{"formula": "Br2 Cd1 Cl2 Na2", "sg": "No. 139", "xc": "WC", "lowest optical phonon at the zone centre (negative if imaginary) [cm⁻¹]": -73.71}
{"formula": "Bi1 In4 P3", "sg": "No. 215", "xc": "GGA-PBEsol", "lowest optical phonon at the zone centre (negative if imaginary) [cm⁻¹]": 42.37}
{"formula": "Sr3BaS4", "sg": "P4/mmm", "xc": "GGA-PBEsol", "lowest optical phonon at the zone centre (negative if imaginary) [cm⁻¹]": 52.92, "mean electronic relative permittivity": 4.897, "long-wavelength refractive index (mean over directions)": 2.213, "birefringence (extraordinary less ordinary index)": -0.002}
{"formula": "intermetallic ZrRuFeSn", "sg": "No. 216", "case": "uniaxially strained by +1.6% along [110]", "xc": "GGA-PBEsol", "lowest optical phonon at the zone centre (negative if imaginary) [cm⁻¹]": 185.9}
{"formula": "Ga4 In2 P3 Sb3", "sg": "No. 156", "case": "using the In2Ga4As3Sb3 cell parameters", "xc": "GGA-PBEsol", "lowest optical phonon at the zone centre (negative if imaginary) [cm⁻¹]": 30.32}
{"formula": "cadmium zinc oxide (Cd2Zn3O5)", "sg": "No. 8", "case": "uniaxial [100] strain of +2.4%, laterally clamped", "xc": "r²SCAN", "lowest optical phonon at the zone centre (negative if imaginary) [cm⁻¹]": 59.91}
{"formula": "xenotime-type LuPO4", "case": "uniaxially strained by +3% along [001]", "xc": "r²SCAN", "lowest optical phonon at the zone centre (negative if imaginary) [cm⁻¹]": 125.9, "mean lattice thermal conductivity at 300 K [W/(m K)]": 11.71, "lattice thermal conductivity across the c axis at 300 K [W/(m K)]": 11.34, "lattice thermal conductivity along the c axis at 300 K [W/(m K)]": 12.46, "mean lattice thermal conductivity at 300 K with a single isotope of each element [W/(m K)]": 11.73, "measured": "unstrained LuPO4 (I41/amd): thermal conductivity = 11.97 W/(m K) (polycrystal, 98% dense, 293 K, from thermal diffusivity and specific heat)"}
{"formula": "O2 Se1", "sg": "No. 26", "case": "uniaxial [010] strain of +3%, laterally clamped", "xc": "rVV10", "lowest optical phonon at the zone centre (negative if imaginary) [cm⁻¹]": 27.67}